Calculated properties

rhombohedral Pt3NiAl4 intermetallic (space group R3) by LDA → V/N 13.7 Å^3/atom
monoclinic ZrSSe (space group C2/m) by optB88-vdW → V/N 24.5 Å^3/atom
orthorhombic barium indate (Ba2In2O5) (space group Ima2), -1.5% uniaxial strain along [100] by PBEsol → V/N 16.8 Å^3/atom; vs experiment: unstrained Ba2In2O5 (Ima2): volume 16.97 Å³/atom (diffraction)
monoclinic PtNi3Si4 (platinum nickel silicide) (space group Pm), at 5 GPa by LDA → V/N 12.1 Å^3/atom
CdI2-type hafnium diselenide by PET-OMat-S+D3(BJ) (machine-learned potential) → V/N 24.3 Å^3/atom
monoclinic Mo4SSe6Te (space group Pm), +4.5% uniaxial strain along [010] by SevenNet-l3i5+D3(BJ) (machine-learned potential) → V/N 20.5 Å^3/atom
cubic Na2OsBr6 (sodium osmium bromide) (space group Fm-3m) by PBEsol → V/N 28.1 Å^3/atom
monoclinic W3Ag intermetallic (space group P2/m), -0.5% biaxial strain in the (001) plane by MACE-MPA-0 (machine-learned potential) → V/N 16.1 Å^3/atom
rhombohedral SrAg2ZrSn2 intermetallic (space group R3m), -0.8% biaxial strain in the (0001) plane by PBEsol → V/N 24.7 Å^3/atom
trigonal SnSi5 (tin silicide) (space group P31m) by r2SCAN → V/N 22.2 Å^3/atom
monoclinic LiAgFeTe2 (lithium silver iron telluride) (space group C2/m) by PET-OMat-S (machine-learned potential) (remark: not the ground state) → V/N 27.0 Å^3/atom
tetragonal TiSeN2S (space group I-4m2) by PBEsol → V/N 14.1 Å^3/atom
YBCO (YBa2Cu3O7), -1% biaxial strain in the (001) plane by r2SCAN → V/N 13.1 Å^3/atom; vs experiment: unstrained YBa2Cu3O7 (Pmmm): volume 13.33 Å³/atom (diffraction)
monoclinic ordered Ge0.75Si0.25 (space group Cm) by PET-MAD-S 1.6 (machine-learned potential) → V/N 22.1 Å^3/atom
cubic LiCuAl2 intermetallic (space group Fm-3m) by LDA → V/N 13.0 Å^3/atom
cubic NbNiSi (niobium nickel silicide) (space group F-43m) by PBE → V/N 15.2 Å^3/atom
Hf2TiC3 (space group I4/mmm) by PBEsol → V/N 11.6 Å^3/atom
trigonal GaSb2BBi4 (space group P3m1) by PBE → V/N 34.9 Å^3/atom
cubic AuScZn2 intermetallic (space group Fm-3m) by PET-MAD-S 1.6 (machine-learned potential) → V/N 16.1 Å^3/atom
rhombohedral ordered Ta0.25Nb0.75Co2 (space group R3m), +0.8% uniaxial strain along [0001] by PBE → V/N 12.7 Å^3/atom
monoclinic La3NaAu2O6 (lanthanum sodium gold oxide) (space group C2/m) by PBEsol → V/N 19.1 Å^3/atom
clinopyroxene magnesium metagermanate by rigid-ion Morse (force field) → V/N 11.6 Å^3/atom; vs experiment: volume 10.88 Å³/atom (293 K, diffraction)
ZrTi3Si3Ge (space group Pm) by PBEsol → V/N 15.5 Å^3/atom
Mg2GeSiO6 (space group R3) by MACE-MPA-0+D3(BJ) (machine-learned potential) → V/N 9.3 Å^3/atom